WSeTe (space group Cm, monoclinic), +1.6% biaxial strain in the (001) plane by rVV10 => cell parameter a 28.75 Å, unit cell dimension b 3.527 Å, c 5.980 Å, mass per unit volume 8.764 g/cm^3, average nearest-neighbor distance 2.640 Å, shortest bond length from Te to its first coordination sphere 2.748 Å
ScGaAl2As4 (space group P4/mmm, tetragonal) by revPBE => DOS near EF (about ±0.2 eV) 0.330 states/eV per atom
platinum disulfide (space group P-3m1, trigonal), -1.5% uniaxial strain along [11-20] by DFT-LDA => V/N 16.5 A^3/atom [observed: unstrained PtS2 (P-3m1): volume = 18.26 Å³/atom (diffraction)]
Ga5AlP2As4 (space group R3), at 4 GPa by DFT (PBEsol) => average electron effective mass 0.14 m_e
La2YLuO6 (space group Pm, monoclinic), -1.2% uniaxial strain along [010] by DFT (PBE) => cell parameter a 6.034 Å, unit cell dimension b 3.811 Å, c 6.520 Å, mass per unit volume 7.064 g/cm^3, average nearest-neighbor distance 2.293 Å, shortest bond length from Y to its first coordination sphere 2.220 Å
Mo3Ru3P2 (space group Pm, monoclinic), at 6 GPa by DFT (PBEsol) => V/N 13.7 A^3/atom
Ni6SiS2 (space group I4mm, tetragonal) by DFT (PBEsol) => E_f -0.46 eV per atom
ScInY2O6 (space group R3), -3% biaxial strain in the (10-10) plane, other dimensions held by DFT (PBEsol) (remark: doubtful) => harmonic average of the effective mass of holes over crystal directions 2.574 m_e, strain energy 26.69 meV per atom